{"formula": "TiCu2Al", "sg": "Fm-3m", "case": "+0.8% biaxial strain in the (001) plane", "xc": "PET-OMat-S (machine-learned potential)", "E_strained − E_unstrained [meV per atom]": 0.636, "mean in-plane stress σ∥ (positive = tensile) [GPa]": 0.951}
{"formula": "MgZr3N", "sg": "Pmmm", "xc": "r2SCAN", "formation enthalpy [eV atom⁻¹]": -0.80}
{"formula": "HfPtRh2", "sg": "P4/mmm, #123", "xc": "HSE06", "θD^el [K]": 403.9}
{"formula": "AuCoNSr2", "sg": "P4/mmm, #123", "xc": "PBEsol", "C33 [GPa]": 286.6, "C44 [GPa]": 28.52, "ν_VRH": 0.277, "isotropic aggregate VP [km s⁻¹]": 4.217, "transverse sound velocity vt of the polycrystalline aggregate [km s⁻¹]": 2.344, "θD^el [K]": 286.5}
{"formula": "L12 Rh3Ti", "case": "-1.5% uniaxial strain along [111]", "xc": "r2SCAN", "atomic volume [Å³/atom]": 13.8, "experimental value": "unstrained Rh3Ti (Pm-3m): volume 13.96 Å³/atom (diffraction)"}
{"formula": "AlHf2Pt3", "sg": "R-3m, #166", "xc": "HSE06", "DOS near EF (about ±0.2 eV) [states/eV per atom]": 0.479}
{"formula": "B2Ga3P5", "sg": "Imm2, #44", "xc": "AM05", "atomic volume [Å³/atom]": 16.3}
{"formula": "MnNi2", "sg": "C2/m", "xc": "PBEsol+SOC", "remark": "not the ground state", "calculated band-gap energy [eV]": 0.00}
{"formula": "BaNi4Si4Sr3", "sg": "I4mm, #107", "case": "+0.75% biaxial strain in the (100) plane", "xc": "PET-OMAD-S (machine-learned potential)", "E_strained − E_unstrained [meV per atom]": 11.08, "mean in-plane stress σ∥ (positive = tensile) [GPa]": 0.178}
{"formula": "GeNbNi", "sg": "I4/mmm, #139", "xc": "MACE-MPA-0 (machine-learned potential)", "polycrystalline shear modulus in the Voigt-Reuss-Hill approximation [GPa]": 69.76, "VRH Young's modulus [GPa]": 186.1, "C11 [GPa]": 251.9, "C12 [GPa]": 160.3, "C13 [GPa]": 147.0, "C33 [GPa]": 271.0}
{"formula": "HfSSe3W", "sg": "P3m1, #156", "xc": "rVV10", "remark": "without LO-TO splitting", "maximum zone-center phonon frequency (no LO-TO splitting) [cm^-1]": 336}
{"formula": "base-centered orthorhombic (BCO) NiTi", "case": "-1.5% biaxial strain in the (001) plane", "xc": "HSE06", "atomic volume [Å³/atom]": 13.2, "experimental value": "unstrained NiTi (P21/m): volume 13.69 Å³/atom (diffraction)"}
{"formula": "MgZn5Te6", "sg": "P3m1", "xc": "optB86b-vdW", "atomic volume [Å³/atom]": 29.6}
{"formula": "Ti2PdAl3", "sg": "R-3m", "xc": "EAM (force field)", "remark": "doubtful: it relaxed to a cell whose proportions differ from the given one's by over 8%; without LO-TO splitting", "maximum zone-center phonon frequency (no LO-TO splitting) [cm^-1]": 425}
{"formula": "GeSc2Se6Si", "sg": "R3, #146", "case": "-4.5% biaxial strain in the (0001) plane", "xc": "r2SCAN+D3(BJ)", "relative change in the (0001) interplanar spacing [%]": 2.772}
{"formula": "AuIn3Sb2Te2", "sg": "P-4m2", "case": "on the lattice of AgIn3Sb2Te2", "xc": "PBEsol", "softest optical mode frequency at q = 0 (negative if unstable) [cm^-1]": 21.39}